Calculated properties

Compound & Space group & Theory & Volume [Å³ per atom] & experiment \\
\hline
LuCuS2 & P3m1 & r²SCAN & 19 & LuCuS2 (Pnma): volume 20.06 Å³/atom (diffraction) \\
hexagonal NdCuSi & P63/mmc & r²SCAN & 20 & volume 20.01 Å³/atom (diffraction) \\
tetragonal KPd5Pb3 & P4/mmm & r²SCAN & 23 & - \\
D022 TaPd3 & I4/mmm & r2SCAN+rVV10 & 15 & volume 15.01 Å³/atom (diffraction) \\
LiSr2Pt & Fm-3m & r²SCAN & 27 & - \\
orthorhombic PaAl4 & Cmmm & r²SCAN & 19 & - \\
face-centered cubic Cu & - & GGA-PBE & 12 & volume 11.81 Å³/atom (diffraction) \\
FeB-type ZrSi & - & r²SCAN & 18 & volume 17.41 Å³/atom (diffraction) \\
monoclinic Ba2GdPaO6 & P21/c & r²SCAN & 17 & - \\
B2 RhAl & Pm-3m & GGA-PBEsol & 13 & - \\
hexagonal CaLaSi & P63/mmc & r²SCAN & 27 & - \\
orthorhombic Yb3GeO & Pnma & r2SCAN+rVV10 & 20 & volume 21.44 Å³/atom (diffraction) \\